First-principles data

| Compound | Symmetry | Case | experimental value | Functional | Remark | Electron affinity [eV] |
|---|---|---|---|---|---|---|
| RbAg2Cl3 (100) | #71 | slab thickness = 8.5 Å | - | SCAN+rVV10 | - | 3.40 |
| BeCdSe2 (100) | #31 | slab thickness = 7.8 Å | - | HISS | - | 3.31 |
| TiVO4 | P21/m | (010) surface, 9.2 Å film | - | PBEsol | - | 4.67 |
| BaMgAsF | P4/nmm | (100) surface, 13.1 Å film | - | HSE06 | - | 2.09 |
| PbTe2 (001) | #205 | slab thickness = 15.3 Å | - | HSE06 | - | 3.56 |
| Ba3Se2Po (11-20) | #164 | slab thickness = 9.5 Å | - | PBEsol | - | 2.31 |
| Sr2TiO3F2 (100) | #129 | slab thickness = 3.8 Å | - | r²SCAN+D3(BJ) | - | 2.04 |
| Sr2CdPAs | Cmc21 | (100) surface, 8.7 Å film | - | r²SCAN | - | 2.96 |
| CaP4 (010) | #14 | slab thickness = 10.3 Å | - | LDA | - | 3.84 |
| In3Al2PSb4 (010) | #8 | slab thickness = 8.8 Å | - | HSE06 | - | 3.70 |
| Cu2SiO3 (110) | #36 | slab thickness = 4.7 Å | - | HSE06 | - | 3.99 |
| alpha-TiCl3 | - | nanosheet, thickness 1 layer | - | r²SCAN+D3(BJ) | - | 5.05 |
| CdHg4STe4 (010) | #44 | slab thickness = 11.3 Å | - | HSE06 | - | 4.12 |
| NaIrS2 (11-20) | #164 | slab thickness = 7.3 Å | - | PBEsol | - | 4.19 |
| Ca2NH | R-3m | (11-20) surface, 14.1 Å film | - | r²SCAN+rVV10 | - | 1.53 |
| YInSnBr6 (11-20) | #149 | slab thickness = 11.1 Å | - | HSE06 | - | 2.96 |
| YInGaN3 | - | slab cut parallel to the (100) plane, ca. 11 Å thick, in the ordered crystal's own setting | - | HSE06 | - | 4.00 |
| LiInSi2O6 | C2/c | (001) surface, 7.6 Å film | - | vdW-DF-C09 | - | 4.61 |
| WMoS2Te2 | #10 | nanosheet, thickness 1 layer | - | HSE06+D3 | doubtful | 3.01 |
| GaCl | C2/m | sheet, 2 layers | - | MS0 | - | 3.76 |
| MgZn2WN4 (100) | #121 | slab thickness = 7.0 Å | - | HISS | - | 5.41 |
| GeSe | #166 | nanosheet, thickness 1 layer | GeSe (Pnma): electron affinity = 4.27 eV (ionisation energy less the band gap) | r²SCAN+rVV10 | doubtful | 3.36 |
| Cr2Ag2SbS6 (010) | #12 | slab thickness = 5.4 Å | - | HSE06 | - | 4.63 |
| PbCd2Se3 (010) | #15 | slab thickness = 18.5 Å | - | HSE06 | - | 3.90 |
| AgMnO2 (010) | #12 | slab thickness = 8.6 Å | - | vdW-DF-C09 | not the ground state | 3.75 |
| In2S3 | P21/m | (010) surface, 13.6 Å film | - | r²SCAN | - | 4.38 |
| Ba3In2Bi4 | C2/m | (010) surface, 7.4 Å film | - | PBEsol | - | 3.18 |
| Li2TeCl6 | #162 | nanosheet, thickness 1 layer | - | r²SCAN+D3(BJ)-ATM | - | 4.32 |
| InAlCl6 | - | nanosheet | - | r²SCAN | - | 3.76 |
| β-KBH4 (001) | - | slab thickness = 16.3 Å | - | HISS | - | 0.59 |
| BiSO3F (010) | #11 | slab thickness = 3.5 Å | - | HSE06 | - | 3.74 |
| HfZrS2Se2 | - | nanosheet | - | r²SCAN | doubtful | 5.03 |